Calculated properties

Task: estimate the DFT-PBEsol result for the (100) face of AlYN2 in Pna21 (11.9 Å slab).
Answer: computed smallest direct gap 1.330 eV

Task: estimate the DFT (LDA) result for IrMnCrSi in F-43m (remark: doubtful).
Answer: mean density of states in a window of roughly ±0.2 eV centred on E_F 0.315 states/eV per atom, average band velocity magnitude at E_F 2.375 10⁵ m/s, degree of spin polarisation around E_F 73.90 % and max. atomic spin moment m_s 2.643 Bohr magnetons

Q: What does HISS give for Y6As2PS3 in P-1?
A: The mean density of states in a window of roughly ±0.4 eV centred on E_F is 0.257 states/eV per atom.

Task: estimate the DFT-PBEsol result for RuY7O12 in P-1 (well-separated dopants) (remark: doubtful).
Answer: computed maximum bandgap in the neighbourhood of the Fermi energy 0.812 eV

Q: What does HSEsol give for Fe_{Pt} in PtHfSi in Pnma (site fraction 1/8) (remark: doubtful: the moment doesn't fit the electron count, so bands are partly filled on this k-mesh)?
A: The computed energy gap between occupied and unoccupied states is 0.000 eV, the net μ_spin per cell is 2.5 Bohr magnetons and the max. atomic spin moment m_s is 2.690 Bohr magnetons.

Q: What does DFT-PBEsol give for the (10-11) face of In4Sr2Ba3 in P-3m1 (18.4 Å slab)?
A: The specific surface energy is 0.62 J/m².

Task: estimate the DFT-HSE06 result for Au_{Ge} in ilmenite-type magnesium metagermanate in R-3 (site fraction 1/14) (remark: doubtful).
Answer: computed maximum bandgap in the neighbourhood of the Fermi energy 2.249 eV
Experimentally, undoped MgGeO3 (Pbca) has an optical gap of 5.68 eV (polycrystal, 295 K, diffuse reflectance).

Task: estimate the DFT (LDA) result for Mo3TaSe2S4Te2 in Cm (remark: doubtful: it includes the strain energy of another functional's geometry).
Answer: enthalpy of formation -0.81 eV atom⁻¹

Task: estimate the DFT-PBEsol result for Co substituting for Be in BeTe in F-43m (1 in 16).
Answer: ΔE_sub 1.66 eV

Task: estimate the DFT-r2SCAN result for a neutral Ba vacancy in BaAgO2 in P4/mmm (32-atom cell).
Answer: mean density of states in a window of roughly ±0.4 eV centred on E_F 0.410 states/eV per atom

Task: estimate the r2SCAN+rVV10 result for V_{Sc}× in ZnTiSc2N in P4/mmm (pure-element reservoirs, 30-atom supercell).
Answer: defect formation enthalpy ΔH_f 3.42 eV

Task: estimate the PET-OMat-S (machine-learned potential) result for the (100) surface of Cs2SnBrI3 in Immm (14.4 Å film).
Answer: specific surface energy 0.08 J/m²

Task: estimate the DFT (LDA) result for the (110) face of SnNi2U in Fm-3m (4.5 Å slab).
Answer: work function φ 3.78 eV

Q: What does rev-vdW-DF2 give for tritin tetroxide in P21/c?
A: The volume per atom is 16.8 Å^3/atom.

Task: estimate the DFT-PBEsol result for Si_{O} (4-fold site) in orthorhombic TiYO3 (site fraction 1/24) (remark: doubtful).
Answer: ΔE_sub 8.01 eV

Q: What does DFT-r2SCAN give for the (110) surface of WPt2Cu in P4/mmm (5.9 Å film)?
A: The mean density of states in a window of roughly ±0.2 eV centred on E_F is 0.503 states/eV per atom.

Task: estimate the DFT-PBEsol result for the (001) face of MgSrGe3 in Cmcm (4.0 Å slab).
Answer: ⟨d_NN⟩ 2.665 Å, distance between the top and bottom atomic planes of the slab 2.366 Å and shortest interatomic distance 2.453 Å

Q: What does DFT-PBEsol give for Al2S2Se in I41md?
A: The CBM effective mass is 0.35 m₀.

Q: What does DFT-HSE06 give for the (010) face of BiAgBaS3 in P21/m (8.2 Å slab)?
A: The ⟨d_NN⟩ is 2.606 Å, the distance between the top and bottom atomic planes of the slab is 7.896 Å and the shortest interatomic distance is 2.332 Å.

Task: estimate the SG4 result for ordered Sn0.1875Ge0.8125 in Cm.
Answer: mean density of states in a window of roughly ±0.4 eV centred on E_F 0.129 states/eV per atom

Q: What does MACE-MPA-0 (machine-learned potential) give for V_{Ga}× in GaPtIrMn in I-4m2 (pure-element reservoirs, 32-atom supercell)?
A: The defect formation enthalpy ΔH_f is 2.40 eV.

Q: What does DFT-PBEsol give for MoCr15Ta8 in R-3m?
A: The mean density of states in a window of roughly ±0.4 eV centred on E_F is 1.056 states/eV per atom.

Task: estimate the DFT-HSE06 result for a neutral S vacancy (4-fold site) in In3S4 in P-1 (35-atom cell, In-rich) (remark: doubtful: it includes the strain energy of another functional's geometry).
Answer: defect formation enthalpy ΔH_f 0.37 eV

Task: estimate the TASK result for GaAuTe2 in Ibam.
Answer: directionally averaged hole effective mass (harmonic mean) 0.357 m₀

Q: What does DFT-PBEsol give for the (11-20) surface of MnPdS2 in R-3m (9.3 Å film)?
A: The work function φ is 5.22 eV.

Task: estimate the TASK result for the (010) face of AgRbH2Br4 in I222 (8.1 Å slab).
Answer: electron affinity (EA) 1.25 eV

Task: estimate the DFT-r2SCAN result for the (110) face of rock-salt lithium iodide (6.3 Å slab).
Answer: electron affinity (EA) 1.89 eV
Measurements on LiI (Fm-3m) find an electron affinity of 1.4 eV.

Task: estimate the vdW-DF2 result for Zn_{Ir} (next to 1 Cr and 11 Ir) in Ir8Cr in I4/mmm (site fraction 1/24).
Answer: mean density of states in a window of roughly ±0.4 eV centred on E_F 0.925 states/eV per atom

Task: estimate the DFT (LDA) result for Nb_{Zn} in IGZO in R3m (site fraction 1/4) (remark: doubtful: the moment doesn't fit the electron count, so bands are partly filled on this k-mesh).
Answer: computed maximum bandgap in the neighbourhood of the Fermi energy 1.354 eV and computed energy gap between occupied and unoccupied states 0.000 eV
Experimentally, undoped InGaZnO4 (R-3m) has a band gap of 3.27 eV (powder, optical gap).

Task: estimate the PET-OMat-S (machine-learned potential) result for Au3SrSi2 in C2/m.
Answer: volume per atom 20.6 Å^3/atom

Task: estimate the TASK result for the (100) face of Zn4Pd2Y in P42/mnm (3.7 Å slab).
Answer: computed band-gap energy 0.00 eV

Task: estimate the DFT (LDA) result for the (100) face of zinc silicate in I-42m (9.4 Å slab).
Answer: computed smallest direct gap 2.573 eV
Experimentally, bulk Zn2SiO4 (willemite, R-3) has a band gap of 5.4 eV.